Computed values

Compound; Space group; System; measured; Functional; Remark; Result
GeBi2Te4; -; two-dimensional structure; -; GGA-PBE; -; computed energy gap 0.96 eV
Ta2Nb2WP5; R-3m; -; -; LAK; -; density of states within about 0.2 eV of the Fermi energy 0.667 states/eV per atom
ordered Mg0.5Zn0.5In2O4; F-43m; pressure: 3 GPa; -; GGA-PBE; -; "lattice parameter a 8.972 angstrom; crystal density 6.227 g cm⁻³; mean NN distance 2.077 angstrom; smallest first-neighbour distance of zinc 2.033 angstrom; distance from Zn to its farthest first-shell neighbor 2.033 angstrom; relative volume change -2.108 %"
Zn3P2; Ia-3; -; Zn3P2 (P42/nmc): volume 18.59 Å³/atom (diffraction); GGA-PBEsol; -; volume 17.9 A^3/atom
BAlPSb; Pmm2; -; -; PET-OMat-S (machine-learned potential); -; ΔE_f 0.09 eV/atom
CoAg; Pm-3m; -; -; WC; -; magnetization M 0.85 μ_B/atom
Ag4CuAuIn2; Pmm2; at the lattice parameters of Ag4CuNiIn2; -; vdW-DF-C09; -; density of states within about 0.2 eV of the Fermi energy 0.295 states/eV per atom
YGaN2; P3m1; -; -; GGA-PBEsol; -; volume 14.6 A^3/atom
InGaScAlO6; Cm; -; -; GGA-PBEsol; doubtful; directional harmonic mean hole mass ⟨1/m_h*⟩⁻¹ 2.485 m_e
ordered Sc0.4In0.4Al0.2N; R3m; -; -; LDA; -; volume 10.9 A^3/atom
PtNi2GeSi2; Pmm2; pressure: 4 GPa; -; GGA-PBEsol; -; density of states within about 0.4 eV of the Fermi energy 0.267 states/eV per atom
TiPtCo2Si4; Pm; pressure: 10 GPa; -; PET-OMat-S (machine-learned potential); -; volume 13.0 A^3/atom